GW (G₀W₀@PBEsol) run on wurtzite AlP (P63mc), -2.25% biaxial strain in the (0001) plane, other dimensions held finished: calculated min. direct gap = 3.634 eV; vs experiment: unstrained AlP (F-43m): smallest direct gap = 3.6 eV (298 K, at zone centre)
HSE12 run on Fe2ZnAl (I4/mmm), spins alternating (110) planes (remark: doubtful: it includes the strain energy of another functional's geometry) finished: total energy with respect to the ferromagnetically initialised solution = 214.8 meV per Fe atom
SevenNet-l3i5 (machine-learned potential) run on orthorhombic Cu₂GeTe₄Zn (Aem2) finished: shear sound speed (polycrystalline) = 1.643 km/s, Debye characteristic temperature from elastic data = 180.5 K
HSE06 run on monoclinic magnesium orthogermanate (C2/m) finished: strong-absorption onset (α = 10 μm⁻¹) = 6.127 eV, spectral reflectance at 589 nm = 7.738 %, real refractive index (589 nm) = 1.771, extinction coefficient κ (λ = 589 nm) = 0.000, real refractive index (193 nm) = 2.023, extinction coefficient κ (λ = 193 nm) = 0.180; vs experiment: Mg2GeO4 (Fd-3m): refractive index = 1.769 (powder, at 589 nm, grain immersion in white light)
PBEsol+DMFT run on rhombohedral C₂CdFeO₆ (R3̄) finished: highest long-lived on-site d-electron moment in the paramagnetic (PM) phase = 3.860 μ_B, maximum short-time (τ = 0) d-shell moment = 3.878 μ_B
EAM (force field) run on monoclinic FeNi₄Pd₂Pt (Pm) finished: VRH shear modulus G = 52.54 GPa, Young's modulus E in the Hill approximation = 143.0 GPa, Γ-point frequency of the computational cell's topmost phonon branch = 269.1 cm^-1, ΔE vs. Pmmm order = 0.745 meV atom⁻¹, Poisson's ratio (Hill) = 0.361, polycrystalline longitudinal elastic wave velocity vl = 4.548 km/s
r2SCAN run on orthorhombic indium antimonide (Cmcm), +0.5% biaxial strain in the (010) plane finished: maximum first-shell Sb–neighbour separation r_max = 4.086 Å, strain along the (010) plane normal = -0.274 %
SevenNet-l3i5 (machine-learned potential) run on SrCa2PbTe4 (P2/m) finished: V/N = 35.2 Å^3/atom
r2SCAN+rVV10 run on orthorhombic GeScTe₄ (Cmc2₁) finished: V/N = 29.8 Å^3/atom
r2SCAN run on cubic BPt₆Sc₂ (Fm3̄m) finished: calculated density = 15.37 g/cm3, average nearest-neighbor distance = 2.283 Å, unit cell dimension a = 8.191 Å, average distance from the Sc site to its 12 nearest neighbors = 2.896 Å
r2SCAN run on tetragonal CCrHf₄N₄ (I4mm) finished: unit cell dimension a = 3.190 Å, unit cell dimension c = 22.34 Å, calculated density = 12.19 g/cm3, average nearest-neighbor distance = 2.176 Å
PBEsol run on rhombohedral MgMn₆Se₅Te₂ (R3m) finished: V/N = 26.5 Å^3/atom